DFT results

Compound & Symmetry & Method & Remark & Result & experiment \\
\hline
BaPd(IO$_3$)$_4$ & P1, no. 1 & LAK & - & lattice parameter a 5.842 Å; unit cell dimension b 7.431 Å; length of lattice vector c 8.295 Å; unit cell angle ∠(b, c) 105.38 degrees; β angle 95.14 degrees; lattice angle γ 111.99 degrees & - \\
Ni2SiO4 & Fd-3m & PBE+U & - & lattice parameter a 8.164 Å & a = 8.045 Å (293 K, diffraction) \\
rock-salt barium oxide & - & PBE0 & - & lattice parameter a 5.531 Å & a = 5.52 Å (powder, X-ray diffraction) \\
double perovskite strontium yttrium tantalate & - & HSEsol & - & lattice parameter a 5.750 Å; unit cell dimension b 5.835 Å; length of lattice vector c 9.973 Å; β angle 125.01 degrees & - \\
skutterudite iridium triarsenide & - & revPBE+D3 & - & lattice parameter a 8.455 Å & a = 8.467 Å \\
ScAg$_2$ & I4/mmm, no. 139 & vdW-DF3-opt2 & - & lattice parameter a 3.528 Å; length of lattice vector c 8.860 Å & a = 3.519, c = 8.992 Å (MoSi2 type) \\
AgBiP$_2$S$_6$ & P-1, no. 2 & PBE+D3 & - & lattice parameter a 6.370 Å; unit cell dimension b 7.096 Å; length of lattice vector c 9.480 Å; unit cell angle ∠(b, c) 91.85 degrees; β angle 91.67 degrees; lattice angle γ 95.17 degrees & a = 6.383, b = 7.144, c = 9.537 Å (single crystal, 298 K, single-crystal X-ray diffraction, on the paper's own axes) \\
orthorhombic silver chromate & - & PBE+D3 & D3 may have made this false & lattice parameter a 10.044 Å; unit cell dimension b 6.926 Å; length of lattice vector c 5.566 Å & a = 10.065, b = 7.013, c = 5.538 Å (powder X-ray diffraction, on the paper's own axes) \\